DFT results

A 2D slab of SnGeHf2O6 was studied in DFT (r2SCAN), where its mean distance to the nearest neighbour equals 2.043 Å, its height between the outermost atoms equals 4.247 Å, its lattice constant a equals 5.325 Å, its mean distance from Sn to its 3 nearest neighbours equals 2.160 Å and its mean distance from Ge to its 3 nearest neighbours equals 1.986 Å.
AlN (F-43m) was studied in MS2, where its computed widest gap near the Fermi level equals 3.657 eV and its computed gap between filled and empty levels equals 3.657 eV. As measured, it has a band gap of 5.34 eV (zinc blende, indirect).
Within PBE+D3, the neutral tellurium vacancy in monoclinic Zn5S3Te2 (C2) (40-site supercell, all Δμ = 0 relative to the elemental phases) (remark: doubtful: it includes the strain energy of another functional's geometry) is found to have a formation energy of 2.8 eV.
Within DFT (PBE), the (1 1 0) surface plane of tetragonal WGeSi (I4mm) (9.2 Å thick film) is found to have a surface energy of 1.9 J/m².
Within DFT (r2SCAN), a slab model of the (100) surface of RuCoSi2 (t ≈ 9 Å, outermost Ru atoms replaced with Pt) is found to have a density of states within about 0.2 eV of the Fermi level of 0.350 states/eV per atom, a spin polarisation near the Fermi level of 34.07 % and a largest spin moment on one atom of 1.009 μB.
A 2D slab of monoclinic AgP2SbSe6 (C2) (2-layer-thick film) was studied in PBE+D3(BJ), where its computed band gap equals 1.1 eV.
Sc3AlN4 (R-3m) was studied in MACE-MPA-0 (machine-learned potential), where its volume equals 11 Å³ per atom.
Within DFT (LDA), the (11-20) surface plane of trigonal Al3P2As (P3m1) (7.8 Å thick film) is found to have a computed smallest direct gap of 1.364 eV.
The (0001) surface plane of β-Sn3N4 (P63/m) (6.9 Å thick film) was studied in DFT (r2SCAN), where its mean distance to the nearest neighbour equals 2.061 Å, its distance between the film's outermost nuclei equals 7.322 Å and its shortest distance between two atoms equals 2.045 Å.
The (11-20) surface plane of hexagonal KMgAs (P63mc) (8.9 Å thick film) was studied in revTPSS, where its electron affinity equals 1.8 eV.
Within HSEsol, the (111) surface of cubic SrF2 (Fm-3m) (13.3 Å film) is found to have an ionization potential of 9.4 eV. In experiments on SrF2 (Fm-3m), the ionisation energy is 10.96 eV (printed as work function, counted from valence band top).
Within HSE06@PBE, the (1 1 0) surface plane of triclinic GeCSi4 (P-1) (13.8 Å thick film) (remark: doubtful: the step to a band edge, which was taken from another method's bands, may not hold here) is found to have a computed band gap of 0.5 eV.
A 2D slab of CdCl2-type MgCl2 (1-layer-thick film) was studied in PBE+D3(BJ), where its electron affinity equals 2.1 eV.
Within WC, a neutral O interstitial in monoclinic HfO2 (P21/c) (24-atom cell, Hf-rich) (remark: doubtful: it includes the strain energy of another functional's geometry) is found to have a formation energy of 7.0 eV.
Within PET-MAD-S 1.6+D3(BJ) (machine-learned potential), SnSSe (C2/m) is found to have a formation energy of -0.5 eV per atom.
Within HSE06@PBE, the (0 0 1) surface plane of scheelite ZrGeO4 (5.3 Å thick film) is found to have an ionization potential of 8.7 eV.
The (0 0 1) surface plane of wulfenite (PbMoO4) (9.0 Å thick film) was studied in DFT (PBEsol), where its ionization potential equals 6.9 eV.
Within DFT (PBEsol), the (11-20) surface plane of rhombohedral Nb4C3 (R-3m) (7.8 Å thick film) is found to have a mean distance to the nearest neighbour of 2.096 Å, a distance between the film's outermost nuclei of 6.277 Å and a shortest distance between two atoms of 2.032 Å.
Within DFT (LDA), a 2D slab of 3R-MoS2 (4-layer-thick film) is found to have a cleavage energy of 0.4 J/m².
A neutral Au-on-Pt antisite in PtAuIn4 (R-3m) (24-atom cell, from the pure elements) was studied in DFT (PBE) (remark: doubtful: it includes the strain energy of another functional's geometry), where its formation energy equals 0.8 eV.
The (1 0 0) surface plane of MoPt2-type VNi2 (7.5 Å thick film) was studied in DFT (r2SCAN), where its density of states within about 0.2 eV of the Fermi level equals 0.975 states/eV per atom.
Within HSE06@PBE, low cristobalite (SiO2) is found to have a computed smallest direct gap of 7.628 eV. In experiments on SiO2 (P42/mnm), the optical gap is 8.75 eV (single crystal, 290 K, optical absorption threshold).
A neutral O vacancy (site 1 of 3) in Ba2In2O5 (Ima2) (36-atom cell) was studied in hybrid DFT (HSE06), where its computed widest gap near the Fermi level equals 2.559 eV and its computed gap between filled and empty levels equals 2.559 eV. Experimentally, Ba2In2O5 (Ima2) has an optical gap of 2.94 eV (at an unstated temperature, by diffuse reflectance spectroscopy, on a polycrystal).
Within PBE+D3, a sheet of As2Se3 (P21/c) (2 layers) is found to have a cleavage energy of 0.4 J/m².
A 2D slab of monoclinic In3GaSe4 (Pm) (1-layer-thick film) was studied in HSE03 (remark: doubtful), where its ionization potential equals 6.4 eV.
trigonal Fe2Co6NiSi3 (P-3m1) was studied in DFT (PBEsol), where its lattice constant a equals 3.905 Å and its lattice constant c equals 9.601 Å.
hexagonal ZrFe6SiGe5 (P-6m2) was studied in MACE-MPA-0 (machine-learned potential), where its shear modulus (Hill average) equals 89.02 GPa, its Young's modulus (Hill average) equals 222.7 GPa, its highest zone-centre vibration of the computed cell equals 360.1 cm⁻¹, its energy of mixing from ZrFe6Ge6 and ZrFe6Si6 in the P6/mmm structure equals -12.40 meV/atom, its Poisson's ratio (Hill average) equals 0.251 and its longitudinal speed of sound in a polycrystal equals 5.898 km/s.
Aluminum-site tin (site 1 of 4) in orthorhombic Ta3Al5 (Pmmm) (10% Sn doping) was studied in DFT (LDA), where its density of states within about 0.4 eV of the Fermi level equals 0.538 states/eV per atom.
MnCoNi2B2 (Fmm2) was studied in DFT (PBEsol), where its density of states within about 0.2 eV of the Fermi level equals 0.843 states/eV per atom, its spin polarisation near the Fermi level equals -10.40 % and its largest spin moment on one atom equals 1.773 μB.
Within PBE+D3(BJ), scandium-site germanium (9-fold site) in monoclinic ScSbSeTe2 (Cm) (on 1 of 6 sublattice sites) is found to have a lattice constant a of 13.88 Å, a lattice constant b of 3.915 Å, a lattice constant c of 9.876 Å, a mean distance from the doped site to its 9 nearest neighbours of 3.201 Å and a change in volume per atom of 0.766 %.
A 2D slab of trigonal ZrMo2O8 (P-3m1) (1-layer-thick film) was studied in r2SCAN+D3(BJ), where its electron affinity equals 5.5 eV.
hexagonal Hf3Mo2WN6 (P-62m) was studied in MACE-MPA-0 (machine-learned potential) (remark: doubtful: it relaxed to a cell whose proportions differ from the given one's by over 8%), where its formation energy equals -0.9 eV per atom.